Simulation summary

DFT (PBEsol) predicts that GePbCSn (P3m1) has an average volume per atom of 22.1 Å3/atom.

DFT-LDA predicts that VMoN2 (P-6m2) ((0001)-plane biaxial strain: +2%, cell clamped out of plane) has a theoretical electronic band gap of 0.00 eV.

DFT (PBEsol) gives PtPdSi2 (Pmn2_1) an average volume per atom of 14.7 Å3/atom.

HSE06@PBE predicts that MgSn2O3 (P3m1) has a theoretical Eg (direct) of 1.583 eV.

DFT (PBEsol) gives Li6S2HI (C2) a theoretical electronic band gap of 2.93 eV.

rev-vdW-DF2 gives NbMo3Se8 (P-6m2) a mass density of 6.727 g/cm3, an avg. NN distance rNN of 2.556 Å, an a-axis lattice constant of 3.340 Å, a c-axis lattice parameter of 25.88 Å and a mean bond length between the Se site and its 3 nearest neighbours of 2.556 Å.

DFT (PBE) predicts that Sc2InN3 (Immm) (-3.6% [100] uniaxial strain) has a hole effective mass mh* harmonically averaged over directions of 0.548 m_e, an E_strain of 17.47 meV atom⁻¹ and an applied uniaxial stress (σ > 0 for tension) of -13.29 GPa.

DFT (PBEsol) predicts that t-ZrO2 (-2.25% [110] uniaxial strain, lateral dimensions fixed) has an E_strain of 8.938 meV atom⁻¹ and an applied uniaxial stress (σ > 0 for tension) of -11.11 GPa.

PET-OMat-S (machine-learned potential) predicts that InGaSb2 (Cm) (Cm ordered phase, 39% dissimilar pairs) has an average volume per atom of 33.2 Å3/atom.

DFT (PBEsol) predicts that antiperovskite Cr3GaN (-1.2% (001) biaxial strain) has an average volume per atom of 10.6 Å3/atom.

r2SCAN meta-GGA predicts that FeO (Fm-3m) (+4.5% [111] uniaxial strain) has a net spin moment of 2.00 μ_B/atom.

GLLB-SC predicts that WMoS2Se2 (Pm) (-1.5% (001) biaxial strain) (remark: doubtful) has a me* of 0.52 m_e.

r2SCAN meta-GGA gives HfZrTi2O8 (Pmm2) a theoretical electronic band gap of 2.03 eV.

HSE06@PBE gives an atomically thin sheet of MoSSe (remark: doubtful) an electron affinity of 3.14 eV.

As measured, MgZnO2 (alloy, P63mc) has a band gap of 4.5 eV (film). HSE06@PBE predicts that MgZnO2 (P-4m2) has a theoretical electronic band gap of 3.60 eV.

Experimentally, SiSe2 (phase not stated) has a band gap of 2.4 eV. r²SCAN0 gives SiSe2 (I-42d) a theoretical electronic band gap of 3.96 eV.

DFT (PBE) gives PbSi4C3Ge2 (P3m1) (lattice parameters set to SnSi4C3Ge2 values) a DOS within ~0.2 eV of EF of 0.198 states/eV per atom.

CHGNet 0.3.0 (machine-learned potential) predicts that B2 CoFe (Pm-3m) (-3% uniaxial strain along [110], other dimensions held) (remark: without LO-TO splitting) has a highest Γ-point phonon frequency of 186 cm-1.

DFT (PBEsol) gives Al4P3As (Amm2) a bulk modulus K of 83 GPa.

DFT (PBEsol) predicts that K2LaScTe4 (C2/m) (lattice parameters set to K2LaYTe4 values) has an avg. NN distance rNN of 3.145 Å and a mean bond length between the Sc site and its 6 nearest neighbours of 2.995 Å.

PET-OMat-S (machine-learned potential) predicts that TiTa (Cmmm) has a lowest zone-center optical phonon frequency (negative if imaginary) of -38.81 cm-1.

DFT-LDA predicts that NaBiTeSe (P3m1) (P3m1 order with 17% unlike pairs) (remark: doubtful: it includes the strain energy of another functional's geometry) has a formation energy of -0.38 eV per atom.

PBE+D3(BJ) gives W2Mo2S3Se5 (P3m1) (under 8 GPa) a static εr of 15.4.

DFT-LDA predicts that WMoS3Se (P3m1) (+2% (0001) biaxial strain) has a theoretical Eg (direct) of 1.349 eV.